DFT results

[MS-B86bl] InSbO3 in R3m, rhombohedral, at 3 gigapascals: calculated minimum direct band gap = 3.785 eV
[HSEsol] SnCd4Se5 in I-4, tetragonal: calculated minimum direct band gap = 2.027 eV
[B3PW91] Ba2PtH4 in I4/mmm, on the lattice of Sr2PtH4: calculated minimum direct band gap = 3.068 eV
[HSEsol] CuCNSe in R3m, rhombohedral, fixed CuCNS cell: calculated minimum direct band gap = 3.205 eV
[HSE06] HfZrO4 (HZO) in I-4m2, tetragonal, under biaxial strain of +0.75% in the (001) plane: calculated minimum direct band gap = 5.876 eV
[r²SCAN] CaBiBO4 in C2/m, monoclinic (remark: doubtful: two programs disagree under PBEsol): calculated minimum direct band gap = 4.075 eV
[r²SCAN] GeO2 (germanium dioxide) in Ima2, orthorhombic, -1% [100] uniaxial strain: calculated minimum direct band gap = 4.641 eV; vs experimental value: unstrained GeO2 (rutile, P42/mnm): band gap = 4.68 eV (10 K, optical absorption)
[HISS] CsK4CuO2Se in P4/mmm, tetragonal, -0.75% [001] uniaxial strain: calculated minimum direct band gap = 3.147 eV